Computed values

Formula	Symmetry	System	Functional	Remark	Result	experimental value
orthorhombic SnGe2SiO8	Cmmm	-	MACE-MPA-0 (machine-learned potential)	-	cell volume per atom 9.9 Å3/atom	-
YAl4N5	R-3m	+1% biaxial strain in the (10-10) plane	DFT (PBE)	-	c-axis lattice parameter 37.27 Å; ρ_calc 4.521 g/cm³; average nearest-neighbor distance 2.096 Å; shortest Y nearest-neighbour distance 2.316 Å; maximum first-shell bond length around yttrium 2.324 Å; strain perpendicular to the (10-10) plane -0.548 %	-
rhombohedral AuSbSSe	R3m	at 3 GPa	rSCAN	-	calculated bandgap 0.63 eV	-
tetragonal niobium monoarsenide (NbAs)	I41md	+2.4% biaxial strain in the (001) plane	CHGNet 0.3.0 (machine-learned potential)	-	E_strain 7.431 meV/atom; half-trace of the in-plane stress tensor (compression negative) 2.576 GPa	-
WN	I4/mmm	+2.4% biaxial strain in the (001) plane	PET-OMAD-S (machine-learned potential)	-	cell volume per atom 11.7 Å3/atom	unstrained WN (P-6m2): volume = 10.23 Å³/atom (diffraction)
austenite (elemental iron)	-	-	DFT (PBE)	not the ground state	K_0 205 GPa	bulk modulus = 127 GPa (fcc, zero-pressure term of linear pressure fit, synchrotron X-ray diffraction)
KLaHf2Se6	P4/mmm	-	DFT (PBE)	-	ρ_calc 5.956 g/cm³; average nearest-neighbor distance 2.799 Å; a 5.210 Å; c-axis lattice parameter 10.36 Å; mean Hf-site bond distance (CN = 6) 2.618 Å	-
orthorhombic CrCd2Ge2	Imm2	-	r2SCAN meta-GGA	doubtful: it includes the strain energy of another functional's geometry	formation energy per atom 0.30 eV per atom	-